First-principles data

Al16Ir7Ti6 [No. 225], niobium substituting for titanium, 1 of 6 replaced
functional: PET-OMAD-S (machine-learned potential)
substitution energy E_sub: 0.15 eV

Al2Ru4NbTi(10-10) [No. 166], film 3.7 angstroms in thickness
functional: WC
electronic DOS in a window of about ±0.2 eV centered on the Fermi energy: 0.973 states/eV per atom

W3Ni [Pm-3m], (111) surface, 8.9 Å film
functional: EAM (force field)
surface energy: 2.08 J m⁻²

C54-TiSi2(100), film 4.8 angstroms in thickness
functional: DFT-PBE
electronic DOS in a window of about ±0.2 eV centered on the Fermi energy: 0.607 states/eV per atom

Na8TeSeO10 [No. 1]
functional: DFT-PBEsol
remark: doubtful: it includes the strain energy of another functional's geometry
heat of formation: -1.47 eV per atom

Pd2LiSb(110) [No. 225], film 4.5 angstroms in thickness
functional: WC
work function: 3.82 eV

TaS2, iodine substituting for sulfur in a sheet, 1 of 24 replaced
functional: PET-OMat-S (machine-learned potential)
substitution energy E_sub: 0.47 eV

TiGe2O6 [No. 5]
functional: DFT (LDA)
remark: doubtful
orientationally averaged effective hole mass (harmonic average): 3.949 mₑ

TaZrC2 [No. 123]
functional: DFT-PBE
atomic volume: 12.0 Å^3/atom

Ga3AlPAs2Sb [No. 8]
functional: rev-vdW-DF2
effective mass of electrons: 0.07 mₑ

Al2AgNi(11-20) [No. 166], film 8.4 angstroms in thickness
functional: r2SCAN+rVV10
calculated electronic band gap: 0.00 eV

PdFeV2 [No. 123], neutral iron vacancy, supercell size: 32 atoms, reference: pure elements
functional: PET-OMat-S (machine-learned potential)
defect formation energy: 2.10 eV

HfTiO4 [P21212]
functional: DFT-PBE
remark: doubtful: it includes the strain energy of another functional's geometry
heat of formation: -3.26 eV per atom
expt.: HfTiO4 (orthorhombic alpha-PbO2 type, disordered, Pbcn): formation enthalpy -2034 kJ/mol, or -3.513 eV/atom (powder, 298 K, oxide-melt solution calorimetry with tabulated oxide enthalpies)

Al3P2As, (100)-oriented slab, slab thickness ca. 8 Å, Miller indices {110} in the underlying cubic lattice, N substitution at the outermost As positions
functional: hybrid DFT (HSE06)
calculated direct gap E_g,dir: 2.392 eV

Ga2PAs [No. 160], neutral gallium vacancy (next to 1 As and 3 P), supercell size: 32 atoms, reference: pure elements
functional: WC
remark: doubtful: it includes the strain energy of another functional's geometry
defect formation energy: 3.62 eV

CdAg2Li(110) [No. 225], film 4.6 angstroms in thickness
functional: DFT-PBE
remark: doubtful
electronic DOS in a window of about ±0.2 eV centered on the Fermi energy: 0.370 states/eV per atom

Zn3MgKAsO3 [No. 38]
functional: DFT (LDA)
remark: doubtful: it includes the strain energy of another functional's geometry
KZn4AsO3–KMg4AsO3 mixing energy (P-6m2 endmembers as reference): 6.317 meV/atom

NiTiS2(010) [No. 44], film 11.2 angstroms in thickness
functional: DFT-PBEsol
surface energy: 1.07 J m⁻²

Bi3SbSe3Te3 [No. 1], lead substituting for bismuth (site 1 of 3), 1 of 9 replaced
functional: DFT (LDA)
remark: doubtful: it includes the strain energy of another functional's geometry
substitution energy E_sub: 0.04 eV

Zr3Si5C8 [No. 81], phosphorus substituting for silicon (site 4 of 4), 1 of 10 replaced
functional: PET-OMat-S+D3(BJ) (machine-learned potential)
substitution energy E_sub: 0.80 eV

AlInCdO4 [No. 160], neutral indium-on-aluminum antisite defect, cell size N_atoms = 28
functional: DFT-PBEsol
average outward relaxation of the first-neighbor shell around the defect: 0.186 Å
maximum host-atom displacement: 0.316 Å

BiAgO2 [No. 166]
functional: revPBE+D3(BJ)
atomic volume: 18.4 Å^3/atom

GeSb2SeTe3 [No. 160]
functional: rev-vdW-DF2
heat of formation: -0.16 eV per atom

Si2CO2 [I-4m2], sheet, 1 layer
functional: PBE+D3(BJ)
average nearest-neighbor distance ⟨d_NN⟩: 1.717 Å
geometric thickness (center to center of the outermost atoms): 3.867 Å
a-axis lattice constant: 2.936 Å